Compound	Space group	System	Functional	Average volume per atom [Å3/atom]	measured
cubic ScN	-	-2.4% uniaxial strain along [110]	DFT (PBEsol)	11.0	unstrained ScN (Fm-3m): volume = 10.94 Å³/atom (diffraction)
MgZn3O4	#8	-0.5% uniaxial strain along [001]	SevenNet-l3i5 (machine-learned potential)	12.4	-
WMoS4	R3m	+1.2% biaxial strain in the (0001) plane	PBE+D3(BJ)	17.6	-
YSc2Ga3N6	P3m1	-	DFT (PBEsol)	10.8	-